Calculated properties

We ran r2SCAN on a Ni1 Rh1 V1 Zn1(110) slab [P4mm] (3.8 Å film) and found that its density of states N(E) averaged over approximately EF ± 0.2 eV is 0.926 states/eV per atom. We ran WC on a Ca1 La1 Zn1(100) slab [I4mm] (9.0 Å film) and found that its density of states N(E) averaged over approximately EF ± 0.2 eV is 1.142 states/eV per atom. When the (110) surface of V3Cr [P4/mmm] (8.2 Å film) is calculated with SG4, the density of states N(E) averaged over approximately EF ± 0.2 eV is 1.250 states/eV per atom. We ran r2SCAN on Ca1 Fe1 Ni1 Si2 [I4̄m2] and found that its density of states N(E) averaged over approximately EF ± 0.2 eV is 0.390 states/eV per atom. When a (100) slab of H2 Pd1 Zr2 (about 8 Å thick, with O for the outermost H) is calculated with r2SCAN, the density of states N(E) averaged over approximately EF ± 0.2 eV is 0.497 states/eV per atom. When the (100) surface of CuZn3Ga [Cmcm] (8.6 Å film) is calculated with PBEsol (remark: doubtful), the density of states N(E) averaged over approximately EF ± 0.2 eV is 0.325 states/eV per atom. When a (0001) slab of Co1 Pd1 (about 8 Å thick ({111} on the underlying cubic axes), with Ru for the outermost Pd) is calculated with r2SCAN, the density of states N(E) averaged over approximately EF ± 0.2 eV is 0.975 states/eV per atom, the spin polarization around the Fermi energy is -11.83 % and the maximum local spin moment is 2.055 Bohr magnetons. We ran PBEsol on a (101̄0) slab of Ca2 Rh1 Zn3 (about 9 Å thick (on the ordered crystal's own axes), with Y for the outermost Ca) and found that its density of states N(E) averaged over approximately EF ± 0.2 eV is 0.701 states/eV per atom. We ran r²SCAN+rVV10 on the (11-20) surface of TiVInC [P63mc] (7.6 Å film) and found that its density of states N(E) averaged over approximately EF ± 0.2 eV is 0.615 states/eV per atom. When the (311) surface of W [Pm-3n] (5.9 Å film) is calculated with HSE03, the density of states N(E) averaged over approximately EF ± 0.2 eV is 0.721 states/eV per atom. When an In3 Ti1 Zr4(100) slab [I4/mmm] (6.5 Å film) is calculated with HSE06, the density of states N(E) averaged over approximately EF ± 0.2 eV is 0.897 states/eV per atom. When an Au4 Pt1 Y5(101) slab [P4/mmm] (6.9 Å film) is calculated with HSE06, the density of states N(E) averaged over approximately EF ± 0.2 eV is 0.467 states/eV per atom. We ran HSE12s on a Co4 Ir1 Ni3(112̄0) slab [P3m1] (3.8 Å film) (remark: doubtful: the cells may be in different spin or electronic states, so their differences needn't come from the stated change) and found that its density of states N(E) averaged over approximately EF ± 0.2 eV is 0.172 states/eV per atom, its spin polarization around the Fermi energy is 40.76 % and its maximum local spin moment is 2.460 Bohr magnetons. We ran PBEsol on a Cu2 Ga2 Mg1 Sc1(112̄0) slab [P3̄m1] (6.4 Å film) and found that its density of states N(E) averaged over approximately EF ± 0.2 eV is 0.659 states/eV per atom. When a B1 Ir6 Sc2(111) slab [Fm3̄m] (9.2 Å film) is calculated with r2SCAN, the density of states N(E) averaged over approximately EF ± 0.2 eV is 0.825 states/eV per atom. When the (100) surface of CaMnFeSi2 [I-4m2] (3.8 Å film) is calculated with PBEsol (remark: doubtful), the density of states N(E) averaged over approximately EF ± 0.2 eV is 0.605 states/eV per atom and the spin polarization around the Fermi energy is 8.34 %. We ran r2SCAN on an Ag4 Hf1 Mg5(110) slab [P4/mmm] (8.9 Å film) and found that its density of states N(E) averaged over approximately EF ± 0.2 eV is 0.520 states/eV per atom. We ran LDA on the (100) surface of HfZr2Ga2 [P4/mbm] (10.8 Å film) and found that its density of states N(E) averaged over approximately EF ± 0.2 eV is 1.281 states/eV per atom. When Mo1 Ta1 W2 [Imm2] is calculated with optB86b-vdW, the density of states N(E) averaged over approximately EF ± 0.2 eV is 0.387 states/eV per atom and the average vF is 7.843 10⁵ m/s. When Y2PtAs2 [P63mc] is calculated with HSE06, the density of states N(E) averaged over approximately EF ± 0.2 eV is 0.060 states/eV per atom. We ran HSE06 on an Al4 Co1 Rh1 Ru2(112̄0) slab [R3m] (6.2 Å film) and found that its density of states N(E) averaged over approximately EF ± 0.2 eV is 0.342 states/eV per atom. We ran r2SCAN on Sb2 Si1 Zr6 [P6̄2m] and found that its density of states N(E) averaged over approximately EF ± 0.2 eV is 0.372 states/eV per atom. We ran r2SCAN on the (010) surface of TiPtGe2 [Pmc21] (6.4 Å film) and found that its density of states N(E) averaged over approximately EF ± 0.2 eV is 0.545 states/eV per atom. In experiments on CaMn2Bi2 (trigonal CaAl2Si2-type, P-3m1), the ordered moment is 3.85 μB (for Mn, neutron diffraction). We ran r2SCAN on CaMn2Bi2 [P21/m] (remark: not the ground state) and found that its density of states N(E) averaged over approximately EF ± 0.2 eV is 0.533 states/eV per atom, its spin polarization around the Fermi energy is -15.90 % and its maximum local spin moment is 3.880 Bohr magnetons.